* hexagonal TaB$_2$: MACE-MPA-0 (machine-learned potential) volume per atom 9 A^3/atom; vs observed: volume 8.98 Å³/atom (diffraction)
* Mg2STe in P-4m2: PBE+U volume per atom 28 A^3/atom
* wurtzite CuI in P63mc: GGA-PBEsol E$_f$ -0.3 eV per atom; vs observed: CuI (marshite, F-43m): formation enthalpy -67.8 kJ/mol (298 K)
* Nb in Im-3m: GGA-PBE volume per atom 18 A^3/atom; vs observed: volume 18.07 Å³/atom (diffraction)
* GeSiC$_2$ in R3m, -1.2% (11$\bar{2}$0) biaxial strain: HSE06@PBE calculated direct band gap 2.863 eV
* Mg$_3$InC in Pm$\bar{3}$m: r²SCAN volume per atom 18 A^3/atom
* GaYN2 in P-4m2: LAK hole effective mass (harmonic mean over directions) 1.504 m_0, Hill shear modulus 38.30 GPa, polycrystalline Young's modulus (Hill) 104.9 GPa, stiffness matrix element C11 216.1 GPa, stiffness matrix element C12 56.77 GPa
* VAl$_3$ in I4/mmm, lattice parameters set to NbAl$_3$ values: GGA-PBEsol average nearest-neighbor distance 2.703 Å, average distance from the V site to its 12 nearest neighbors 2.815 Å
* Cs2AgPCl6 in Fm-3m, cubic: GGA-PBEsol calculated VBM–CBM gap 0.7 eV
* zincblende CdTe, pressure: 1.5 GPa: GGA-PBEsol (remark: without LO-TO splitting) ω$_{max}$(Γ) 150 cm^-1; vs observed: CdTe (F-43m) at ambient pressure: highest zone-centre phonon 141 cm⁻¹ (Raman scattering)
* elpasolite K$_2$NaInF$_6$: GGA-PBEsol isotropic Poisson ratio (VRH) 0.274, longitudinal wave speed c$_L$ in a polycrystal 4.586 km/s, transverse wave speed c$_T$ in a polycrystalline solid 2.559 km/s, θ$_D$ from elastic constants 338.1 K
* rocksalt NaBr, pressure: 4 GPa: GGA-PBE calculated direct band gap 4.688 eV; vs observed: NaBr (NaCl structure, Fm-3m) at ambient pressure: band gap 7.5 eV
* B2 AuY: GGA-PBEsol (remark: doubtful) electron-phonon resistivity at 300 K 29 micro-ohm cm
* ZrInN2 in P4/mmm, 1 + 1 superlattice: r²SCAN density of states within about 0.4 eV of the Fermi energy 0.282 states/eV per atom
* CdAs$_2$ in I4$_1$22, pressure: 1.5 GPa: r²SCAN+D4 CBM effective mass 0.22 m_0; vs observed: CdAs2 (I4122) at ambient pressure: electron mass 0.2 m_e
* Janus SnSSe in P3m1, +1% biaxial strain in the (0001) plane: LDA E(ε) − E(0) 1.633 meV atom⁻¹, direction-averaged in-plane stress σ$_{ip}$ (positive for tension) 1.109 GPa